[PBEsol] rhombohedral LuAlO3 (space group R32, rhombohedral): volume = 11.0 Å³ per atom
[PBEsol] α-CdSO4 (space group Pmn21, orthorhombic): volume = 12.3 Å³ per atom [measured: volume = 12.12 Å³/atom (diffraction)]
[r2SCAN] Hf4CN3 (space group I4/mmm), neutral Hf vacancy (next to 2 C and 4 N), 32-atom cell: mean outward shift of the defect site's first shell of neighbours = 0.086 Å, largest shift of a host atom = 0.124 Å
[r2SCAN+D3(BJ)] trigonal CdIn2SnO6 (space group P-3m1, trigonal), substitutional Hg on the In site, 12.5% Hg: lattice constant a = 3.561 Å, lattice constant c = 12.27 Å, mean distance from the doped site to its 5 nearest neighbours = 2.322 Å, change in volume per atom = 1.039 %
[PBEsol+D3(BJ)] trigonal CsSbP2O8 (space group P-3, trigonal), substitutional N on the O site (4-fold site), 12.5% N: net spin moment of the cell = 1 μB, largest spin moment on one atom = 0.292 μB
[PBE+D3(BJ)] tetragonal CuIn2PS2 (space group I-4m2, tetragonal), (100)-oriented surface, 4.0 Å film: surface energy = 0.64 J/m²
[r2SCAN] rhombohedral ordered ZnS0.5Se0.5 (space group R3m, rhombohedral), neutral Zn vacancy (next to 4 S), 32-atom cell: mean outward shift of the defect site's first shell of neighbours = 0.019 Å, largest shift of a host atom = 0.085 Å
[BLYP] orthorhombic FePdNi (space group Imm2, orthorhombic), (010)-oriented surface, 7.0 Å film: calculated band gap = 0.00 eV